DFT results

- K₂Co₂Nb₄O₁₃ (space group C2/m): PBE+U total magnetic moment per atom 0.3 μ_B/atom
- MnZnO₂ (space group P3m1), AFM stacking of FM (101̄1) layers: PBE+U total magnetic moment per atom 0.0 μ_B/atom
- AgCrO₂ (space group C2/m), (010)-plane biaxial strain: +1.5%: LDA total magnetic moment per atom 0.0 μ_B/atom
- RhCo2Ni (space group P4/mmm): PBEsol total magnetic moment per atom 1.2 μ_B/atom
- L12 TiCo3 (space group Pm-3m): PBEsol (remark: doubtful) total magnetic moment per atom 0.6 μ_B/atom
- rutile VO₂, under uniaxial strain of -2% in the [001] direction: PW91 total magnetic moment per atom 0.3 μ_B/atom
- Mn₃NiSb₃As₅ (space group Pm): AM05 (remark: not the ground state) total magnetic moment per atom 0.2 μ_B/atom
- BeCuO₂ (space group I4̄2d): vdW-DF-cx total magnetic moment per atom 0.2 μ_B/atom
- B2 FeAl, under uniaxial strain of -1% in the [001] direction: LDA total magnetic moment per atom 0.3 μ_B/atom
- K₂MnNiO₃ (space group P2₁2₁2₁): PBE+U total magnetic moment per atom 1.0 μ_B/atom
- FePt (space group R3̄m): PBE total magnetic moment per atom 1.6 μ_B/atom [expt.: FePt (P4/mmm): saturation moment per atom 1.7 μB (magnetization)]
- NaCuVO4 (space group Cmcm): PBE total magnetic moment per atom 0.0 μ_B/atom
- Ba₃Fe₂Mn₃O₁₂ (space group P6̄2m): PBE+U total magnetic moment per atom 0.9 μ_B/atom
- CaCr₂F₈ (space group I422): r²SCAN total magnetic moment per atom 0.5 μ_B/atom
- Mn₃GaN (space group P4/mmm), (001)-plane biaxial strain: -3%: PBEsol (remark: not the ground state) total magnetic moment per atom 0.0 μ_B/atom
- MnFeNi₆ (space group P4/mmm): vdW-DF-C09 total magnetic moment per atom 1.2 μ_B/atom
- TbYAl₄ (space group P6/mmm), (112̄0)-plane biaxial strain: -2.4%: PBEsol total magnetic moment per atom 1.0 μ_B/atom
- orthorhombic FeSe (space group Cmme), (001)-plane biaxial strain: -0.75%: LDA total magnetic moment per atom 0.0 μ_B/atom
- SrEuMg₄Sb₄ (space group P2/m): LDA (VWN) total magnetic moment per atom 0.7 μ_B/atom
- Hg₅MnSe₂Te₄ (space group Cm): revTPSS total magnetic moment per atom 0.4 μ_B/atom
- KMgNiF₆ (space group Imma): PBE+U total magnetic moment per atom 0.0 μ_B/atom
- CdFeTe2 (space group P-4m2), +1% biaxial strain in the (001) plane: PBE total magnetic moment per atom 0.0 μ_B/atom
- ReMoS₃Se (space group P3m1): PBE+D3(BJ) total magnetic moment per atom 0.1 μ_B/atom
- NiPd (space group R-3m), on the lattice of NiFe: LDA (VWN) total magnetic moment per atom 0.4 μ_B/atom
- VMoCl6 (space group P-31m): rVV10 total magnetic moment per atom 0.5 μ_B/atom
- Sc3Mn3Ge2Si (space group P-62m): PBE total magnetic moment per atom 0.7 μ_B/atom
- tetragonal EuVO₄ (space group I4₁/amd): r²SCAN total magnetic moment per atom 1.0 μ_B/atom
- L12 Ni3Fe (space group Pm-3m), -4.5% biaxial strain in the (001) plane: PBE total magnetic moment per atom 1.2 μ_B/atom [expt.: unstrained Ni3Fe (Cu3Au type, Pm-3m): saturation moment per atom 1.2 μB (ordered, approximate)]
- VS₂ (space group Pa3̄): r²SCAN total magnetic moment per atom 0.6 μ_B/atom
- MnGeO₃ (space group R3c), (0001)-plane biaxial strain: -3.6%: PBE total magnetic moment per atom 0.0 μ_B/atom
- AlMoCo₄ (space group F4̄3m): PBEsol (remark: doubtful) total magnetic moment per atom 0.1 μ_B/atom
- InMn2AlSn2 (space group P4mm), spins ferromagnetic: PBEsol total magnetic moment per atom 0.9 μ_B/atom